{"compound": "Ti2TaMoC3", "space_group": "P-1", "system": "P-1 order with 80% unlike pairs", "method": "r²SCAN", "ΔE_f [eV per atom]": -0.75}
{"compound": "Pd₂PtHg₂O₈ (palladium platinum mercury oxide)", "space_group": "C2/m", "method": "LAK", "ΔE_f [eV per atom]": -0.56}
{"compound": "Fe₄Ti₃Si (iron titanium silicide)", "space_group": "Im3̄m", "method": "MACE-MPA-0 (machine-learned potential)", "ΔE_f [eV per atom]": -0.47}
{"compound": "intermetallic CaMg₂Pt", "space_group": "Cmcm", "method": "DFT-LDA", "remark": "doubtful: it includes the strain energy of another functional's geometry", "ΔE_f [eV per atom]": -0.63}
{"compound": "silicon disulfide", "space_group": "P6₃22", "method": "PET-MAD-S 1.6 (machine-learned potential)", "remark": "doubtful: it includes the strain energy of another functional's geometry", "ΔE_f [eV per atom]": -0.49, "lab value": "SiS2 (Ibam): formation enthalpy -250 kJ/mol (298 K, thermochemical tables)"}
{"compound": "RhBO₃", "space_group": "R3̄c", "method": "HSE", "remark": "doubtful: it includes the strain energy of another functional's geometry", "ΔE_f [eV per atom]": -1.78}
{"compound": "Sc6YInAl4N12", "space_group": "Cm", "method": "r2SCAN+rVV10", "remark": "doubtful: it includes the strain energy of another functional's geometry", "ΔE_f [eV per atom]": -1.62}
{"compound": "dinickel germanide", "space_group": "P6̄2m", "method": "DFT-LDA", "ΔE_f [eV per atom]": -0.36, "lab value": "Ni2Ge (Pnma): formation enthalpy -111 kJ/mol"}
{"compound": "intermetallic BaSrHgSn", "space_group": "F4̄3m", "method": "RPA@r2SCAN", "ΔE_f [eV per atom]": -0.70}
{"compound": "Pb₇Se₃Te₄", "space_group": "R3̄m", "system": "R-3m order with 43% unlike pairs", "method": "MS2", "remark": "doubtful: it includes the strain energy of another functional's geometry", "ΔE_f [eV per atom]": -0.43}
{"compound": "In2Si", "space_group": "Fm-3m", "method": "PET-OMat-S (machine-learned potential)", "ΔE_f [eV per atom]": 0.18}
{"compound": "Sr₂TaNbO₇ (strontium tantalum niobium oxide)", "space_group": "Amm2", "method": "SevenNet-l3i5 (machine-learned potential)", "ΔE_f [eV per atom]": -2.96}
{"compound": "SnCu₃O₄ (tin copper oxide)", "space_group": "Pc", "method": "SevenNet-0 (machine-learned potential)", "remark": "doubtful: it relaxed to a cell whose proportions differ from the given one's by over 8%", "ΔE_f [eV per atom]": -0.74}
{"compound": "L10 FeNi", "space_group": "P4/mmm", "method": "DFT-LDA", "ΔE_f [eV per atom]": -0.04}
{"compound": "La2Pt", "space_group": "Pnma", "method": "BLYP", "remark": "doubtful: it includes the strain energy of another functional's geometry", "ΔE_f [eV per atom]": -0.89}
{"compound": "Cu₄Sn₂Te₅S", "space_group": "Cm", "method": "rev-vdW-DF2", "remark": "doubtful: it includes the strain energy of another functional's geometry", "ΔE_f [eV per atom]": -0.07}
{"compound": "intermetallic Y₂Ni₃", "space_group": "Cmce", "method": "DFT-LDA", "remark": "doubtful: it includes the strain energy of another functional's geometry", "ΔE_f [eV per atom]": -0.43}
{"compound": "Pd₂PtCd₂Se₈ (palladium platinum cadmium selenide)", "space_group": "C2/m", "method": "GGA-PBEsol", "ΔE_f [eV per atom]": -0.30}
{"compound": "Mg₂HfZrSb₄ (magnesium hafnium zirconium antimonide)", "space_group": "P2/m", "method": "SCAN+rVV10", "remark": "doubtful: it includes the strain energy of another functional's geometry", "ΔE_f [eV per atom]": -0.40}
{"compound": "intermetallic Zr₅Au₃", "space_group": "P4/mmm", "method": "MS1", "remark": "doubtful: it includes the strain energy of another functional's geometry", "ΔE_f [eV per atom]": -0.55}
{"compound": "TiVN2", "space_group": "R-3m", "method": "optPBE-vdW", "ΔE_f [eV per atom]": -1.50}
{"compound": "Cu5Co7", "space_group": "P3m1", "method": "GGA-PBEsol", "ΔE_f [eV per atom]": 0.08}
{"compound": "Sc₂Zn₂O₅ (scandium zinc oxide)", "space_group": "P3̄m1", "method": "rev-vdW-DF2", "ΔE_f [eV per atom]": -2.63}
{"compound": "PbMgSSe", "space_group": "R-3m", "method": "PET-MAD-S 1.6 (machine-learned potential)", "ΔE_f [eV per atom]": -1.09}